Computed values

Within optB86b-vdW, the (001) surface of PdSe2 [Pa-3] (12.5 Å film) is found to have a density of states within about 0.2 eV of the Fermi level of 0.428 states/eV per atom.
Within vdW-DF-cx, hexagonal VHfN$_2$(11-20) [No. 187] (8.8-Å-thick slab) is found to have a density of states within about 0.2 eV of the Fermi level of 0.536 states/eV per atom.
Within GGA-PBEsol, cubic ZnPtSc$_2$(110) [No. 225] (9.3-Å-thick slab) is found to have a density of states within about 0.2 eV of the Fermi level of 0.772 states/eV per atom.
The (010) surface of W2C [Pbcn] (9.1 Å film) was studied in r²SCAN, where its density of states within about 0.2 eV of the Fermi level equals 0.485 states/eV per atom.
trigonal Sn$_2$AuLi(10-10) [No. 164] (14.9-Å-thick slab) was studied in LDA (remark: doubtful), where its density of states within about 0.2 eV of the Fermi level equals 0.428 states/eV per atom.
Within GGA-PBE, monoclinic NbTa$_2$C$_3$(100) [No. 12] (20.0-Å-thick slab) is found to have a density of states within about 0.2 eV of the Fermi level of 0.278 states/eV per atom.
4H-Cu was studied in MS2, where its density of states within about 0.2 eV of the Fermi level equals 0.317 states/eV per atom and its mean Fermi velocity equals 9.680 10⁵ m/s.
Within GGA-PBEsol, cubic Au [No. 229] (remark: doubtful) is found to have a density of states within about 0.2 eV of the Fermi level of 0.281 states/eV per atom.
tetragonal AlAg(001) [No. 141] (10.5-Å-thick slab) was studied in GGA-PBE (remark: doubtful), where its density of states within about 0.2 eV of the Fermi level equals 0.391 states/eV per atom.
monoclinic Cu$_5$Ni [No. 12] was studied in r²SCAN, where its density of states within about 0.2 eV of the Fermi level equals 0.383 states/eV per atom.
Within rSCAN, a film with its surfaces parallel to the (110) planes of RhNb (thickness ~8 Å, Ir replacing the outermost Rh atoms) is found to have a density of states within about 0.2 eV of the Fermi level of 1.097 states/eV per atom.
Within GGA-PBEsol, the (100) surface of FeCoPd [I4mm] (7.2 Å film) is found to have a density of states within about 0.2 eV of the Fermi level of 0.905 states/eV per atom, a spin polarisation near the Fermi level of -66.44 % and a largest spin moment on one atom of 3.069 μB.
trigonal ErLaO$_3$ [No. 156] was studied in r²SCAN, where its density of states within about 0.2 eV of the Fermi level equals 1.115 states/eV per atom, its spin polarisation near the Fermi level equals -100 % and its largest spin moment on one atom equals 2.929 μB. Measurements on ErLaO3 (Pnma) find an ordered moment of 6.78 μB (for Er, 1.5 K, neutron powder diffraction).
Within GGA-PBEsol, tetragonal Mo$_2$W(110) [No. 139] (6.6-Å-thick slab) is found to have a density of states within about 0.2 eV of the Fermi level of 1.010 states/eV per atom.
hexagonal SnCu$_3$ [No. 194] was studied in LDA (remark: doubtful), where its density of states within about 0.2 eV of the Fermi level equals 0.282 states/eV per atom.
Within PBE+D3(BJ), a 2D slab of orthorhombic MoNbSe$_4$ [No. 51] (N = 2 layers) is found to have a density of states within about 0.2 eV of the Fermi level of 0.670 states/eV per atom.
Within GGA-PBE, CrB-type CaSi(001) (9.7-Å-thick slab) (remark: doubtful) is found to have a density of states within about 0.2 eV of the Fermi level of 0.246 states/eV per atom.
Within r²SCAN, tetragonal Al$_2$NiCo(110) [No. 123] (6.0-Å-thick slab) (remark: doubtful) is found to have a density of states within about 0.2 eV of the Fermi level of 0.599 states/eV per atom.
A film with its surfaces parallel to the (11-20) planes of Si$_5$C (slab thickness ca. 7 Å, Miller indices {110} in the underlying cubic lattice, Sn substitution at the outermost Si positions) was studied in PBE+D3, where its density of states within about 0.2 eV of the Fermi level equals 0.219 states/eV per atom.
Within GGA-PBEsol, hexagonal YLa [No. 187] is found to have a density of states within about 0.2 eV of the Fermi level of 1.839 states/eV per atom, a mean Fermi velocity of 2.766 10⁵ m/s, a shear modulus (Hill average) of 17.29 GPa, a Young's modulus (Hill average) of 44.35 GPa, an elastic constant C11 of 56.48 GPa and an elastic constant C12 of 18.77 GPa.
tetragonal Ag$_2$Li$_3$(110) [No. 123] (6.7-Å-thick slab) was studied in r²SCAN (remark: doubtful), where its density of states within about 0.2 eV of the Fermi level equals 0.341 states/eV per atom.
1T'-TaTe$_2$ [No. 12] was studied in LDA, where its density of states within about 0.2 eV of the Fermi level equals 0.393 states/eV per atom.
β-MoB$_2$ [No. 166] was studied in GGA-PBEsol, where its density of states within about 0.2 eV of the Fermi level equals 0.314 states/eV per atom.
The (11-20) surface of Ca2N [R-3m] (5.4 Å film) was studied in PBE+D3(BJ), where its density of states within about 0.2 eV of the Fermi level equals 0.628 states/eV per atom.
fluorite-type CoSi$_2$(111) [No. 225] (9.3-Å-thick slab) was studied in GGA-PBE, where its density of states within about 0.2 eV of the Fermi level equals 0.679 states/eV per atom.
The (100) surface of NbTiO4 [Cmmm] (9.9 Å film) was studied in GGA-PBEsol, where its density of states within about 0.2 eV of the Fermi level equals 0.440 states/eV per atom.
Within GGA-PBEsol, MnP-type NiSi(100) [No. 62] (7.6-Å-thick slab) is found to have a density of states within about 0.2 eV of the Fermi level of 0.568 states/eV per atom.
monoclinic NiPt$_2$Te$_3$(100) [No. 12] (8.3-Å-thick slab) was studied in GGA-PBE, where its density of states within about 0.2 eV of the Fermi level equals 0.544 states/eV per atom.
Within optB88-vdW, a film with its surfaces parallel to the (110) planes of AgSe (thickness ~10 Å, Te replacing the outermost Se atoms) is found to have a density of states within about 0.2 eV of the Fermi level of 0.887 states/eV per atom.
rhombohedral GeSiCSn [No. 160] was studied in GGA-PBEsol, where its density of states within about 0.2 eV of the Fermi level equals 0.052 states/eV per atom.
tetragonal Al$_2$CuAg(110) [No. 99] (5.9-Å-thick slab) was studied in PBE+D3, where its density of states within about 0.2 eV of the Fermi level equals 0.364 states/eV per atom.
Within GGA-PBEsol, hcp Sr [P63/mmc] is found to have a density of states within about 0.2 eV of the Fermi level of 1.367 states/eV per atom and a mean Fermi velocity of 2.519 10⁵ m/s.